{"compound": "Ag (silver)", "space_group": "Fm-3m", "system": "at 6 gigapascals", "method": "GGA-PBE", "electronic density of states near the Fermi level (within about 0.2 eV) [states/eV per atom]": 0.264, "Fermi-surface average of vF [10⁵ m/s]": 14.20}
{"compound": "MgZn2O3", "space_group": "P3m1", "method": "HSE06@PBE", "calculated smallest direct gap [eV]": 2.991, "lab value": "MgZn2O3 (alloy, P63mc): band gap 3.99 eV (film, optical transmission)"}
{"compound": "Ga5N6Y", "space_group": "P2/m", "method": "GGA-PBEsol", "mean atomic volume [Å3/atom]": 10}
{"compound": "AlBiO3", "space_group": "P63/mmc", "method": "r²SCAN", "hole effective mass mh* harmonically averaged over directions [m_e]": 1.222}
{"compound": "rhombohedral double perovskite Ba2BiO6Ta", "method": "SevenNet-0+D3(BJ) (machine-learned potential)", "mean atomic volume [Å3/atom]": 16}
{"compound": "L12 Al3Lu", "system": "biaxial ε∥ = +2%, (001) plane", "method": "r²SCAN", "calculated E_gap [eV]": 0.0, "lab value": "unstrained Al3Lu (Pm-3m): band gap 0 eV (a metal, no gap)"}
{"compound": "Ba2O6SnZr", "space_group": "P4/mmm", "method": "r²SCAN", "elastic constant C13 [GPa]": 89.70, "elastic constant C33 [GPa]": 309.0, "elastic constant C44 [GPa]": 96.44, "VRH Poisson's ratio": 0.241, "longitudinal sound velocity vl (polycrystalline) [km s⁻¹]": 6.664, "polycrystalline transverse sound velocity [km s⁻¹]": 3.895}
{"compound": "Cu (copper)", "space_group": "Fm-3m", "system": "at 6 gigapascals", "method": "BLYP", "mean atomic volume [Å3/atom]": 12, "lab value": "Cu (Fm-3m) at ambient pressure: volume 11.81 Å³/atom (diffraction)"}
{"compound": "PbRu4Si3", "space_group": "R3", "method": "GGA-PBEsol", "bulk modulus [GPa]": 194}
{"compound": "SiO2 (silica)", "space_group": "I41/amd", "method": "SevenNet-0 (machine-learned potential)", "energy per atom referenced to the C2 structure [meV atom⁻¹]": 226.6}
{"compound": "CSi7", "space_group": "P3m1", "system": "under uniaxial strain of +0.8% in the [11-20] direction", "method": "r²SCAN", "remark": "doubtful: it includes the strain energy of another functional's geometry", "energy difference ΔE with respect to the unstrained lattice [meV atom⁻¹]": 1.148}
{"compound": "AsGaInSb", "space_group": "Pmm2", "system": "at 2 gigapascals", "method": "PET-OMAD-S (machine-learned potential)", "mean atomic volume [Å3/atom]": 22}